Simulation summary

According to v2-sregTM, Nb2MoSe6 in #12 (remark: doubtful: the k-mesh, or the interpolation on it, may be too coarse) has a density of electronic states g(E) within roughly 0.2 eV on either side of the Fermi level of 0.308 states/eV per atom. According to hybrid DFT (HSE06), the (101) facet of Ti3Ir2Pt in #123 (11.1 Å thick film) has a calculated band gap of 0.00 eV. At the revM06 level, BaMgSi in #62 shows a volume per atom of 27.6 Å³ per atom. Measurements on BaMgSi (P4/nmm) find a volume of 27.88 Å³/atom (diffraction). According to optB88-vdW, the (11-20) surface of Mg2Cd3S4Te in R3m (8.3 Å film) has a calculated band gap of 1.77 eV. According to DFT (LDA), a sheet of 1T-TiSSe (1L) (remark: doubtful: the k-mesh, or the interpolation on it, may be too coarse) has a density of electronic states g(E) within roughly 0.2 eV on either side of the Fermi level of 0.315 states/eV per atom. According to PBEsol+DMFT, MnFeNiGa in #216 has a largest persistent d-electron local moment in the paramagnet of 3.077 Bohr magnetons and a largest instantaneous d-shell magnetic moment of 3.342 Bohr magnetons. At the r²SCAN+D3(BJ) level, NaBH3 in P-1 shows a calculated band gap of 5.31 eV. At the DFT (PBEsol) level, Ag2CdSiSe2Te2 in C2 shows an incompressibility of 49 GPa. According to DFT (r2SCAN), a neutral Mo-on-V antisite (site 1 of 2) in V2ReMoS8 in Pmm2 (24-atom cell, from the pure elements) (remark: doubtful: it includes the strain energy of another functional's geometry) has a formation enthalpy of 0.01 eV. According to hybrid DFT (HSE06), the (100) facet of Sc2RuZn4 in #129 (10.0 Å thick film) has a work function of 3.99 eV. According to AM05, the (101) facet of Ag3Cu2 in #129 (8.4 Å thick film) (remark: doubtful: it includes the strain energy of another functional's geometry) has a surface energy γ of 1.47 J m-2. According to DFT (r2SCAN), La4InGe in P21/m has a density of electronic states g(E) within roughly 0.4 eV on either side of the Fermi level of 1.028 states/eV per atom. At the DFT (PBEsol) level, Hf5Si3 in #193 shows a lattice parameter a of 7.818 Å and a unit-cell parameter c of 5.440 Å. In the lab, it shows a = 7.89, c = 5.55 Å (Mn5Si3 type). According to DFT (PBEsol), a (110) film of CaPtZn3 (about 10 Å thick ({112} on the underlying tetragonal axes)) has a density of electronic states g(E) within roughly 0.2 eV on either side of the Fermi level of 0.398 states/eV per atom. According to PBEsol+D3(BJ), a neutral Cs vacancy in Cs2Hg3Se4 in C2/m (36-atom cell, from the pure elements) (remark: doubtful: it includes the strain energy of another functional's geometry) has a formation enthalpy of 3.46 eV. At the r²SCAN+D3(BJ) level, Hf3S4Te2 in #164 shows a density of electronic states g(E) within roughly 0.4 eV on either side of the Fermi level of 0.192 states/eV per atom.